Calculated properties

| crystal | symmetry | case | method | remark | bulk modulus [GPa] | lab value |
|---|---|---|---|---|---|---|
| RuNiSi2 | P21 | - | PET-OMat-S (machine-learned potential) | - | 211 | - |
| wurtzite InP | - | - | DFT-LDA | - | 71 | InP (zincblende, F-43m): bulk modulus = 71.1 GPa (300 K, derived from measured elastic constants, ultrasonic wave velocity) |
| NiPd<sub>2</sub>PtSi<sub>4</sub> | Pm | - | PET-OMat-S (machine-learned potential) | - | 153 | - |
| rock-salt GeSe | - | - | DFT-LDA | - | 70 | GeSe (Pnma): bulk modulus = 37.9 GPa |
| In<sub>4</sub>S<sub>3</sub>Se | P-6m2 | - | MACE-MPA-0+D3(BJ) (machine-learned potential) | - | 37 | - |
| CdHgSeTe | P4/mmm | - | DFT-LDA | - | 70 | - |
| AgNaS | Pnma | - | DFT (PBE) | - | 21 | - |
| Ru<sub>2</sub>Si<sub>4</sub>TaTi | P2/m | - | PET-OMat-S (machine-learned potential) | - | 174 | - |
| MgAlSe2I | P2/m | - | DFT (PBEsol) | - | 34 | - |
| Co<sub>2</sub>RhRu | P3m1 | - | SevenNet-l3i5 (machine-learned potential) | - | 248 | - |
| AsGaPTl | Pmm2 | at the lattice parameters of InGaPAs | PET-OMat-S (machine-learned potential) | - | 62 | - |
| PbSe<sub>2</sub>Sn | P4/mmm | - | DFT-LDA | - | 59 | - |
| RbNiF3 | Pm-3m | - | DFT-LDA | - | 105 | - |
| BeCd<sub>2</sub>HgS<sub>4</sub> | Pm | - | DFT (PBE) | - | 58 | - |
| 1T-HfSe<sub>2</sub> | P-3m1 | - | PBE+D3(BJ) | - | 37 | - |
| MgO<sub>2</sub>Zn | Pmn2<sub>1</sub> | - | MACE-MPA-0 (machine-learned potential) | - | 126 | - |
| Al<sub>2</sub>NP | P3m1 | - | DFT (PBEsol) | - | 117 | - |
| Ag<sub>4</sub>AsSb | P4mm | - | PET-MAD-S 1.6 (machine-learned potential) | - | 72 | - |
| Hg<sub>2</sub>S<sub>2</sub>SeZn | P3m1 | - | Stillinger-Weber (force field) | - | 70 | - |
| Ag<sub>2</sub>InMg | Fm-3m | at the lattice parameters of MgAg<sub>2</sub>Cd | DFT (PBE) | - | 77 | - |
| α-quartz SiO2 | P3221 | - | PET-OMat-S (machine-learned potential) | doubtful: the cell is unstable against strain in DFT | 40 | bulk modulus = 37 GPa (quartz, adiabatic) |
| Ag<sub>3</sub>BrI<sub>2</sub> | P-3m1 | - | MACE-MPA-0 (machine-learned potential) | - | 36 | - |
| InLiTe<sub>2</sub> | R3m | - | DFT (PBE) | - | 21 | - |
| ThIrPb | P-62m | - | PET-OMat-S (machine-learned potential) | - | 122 | - |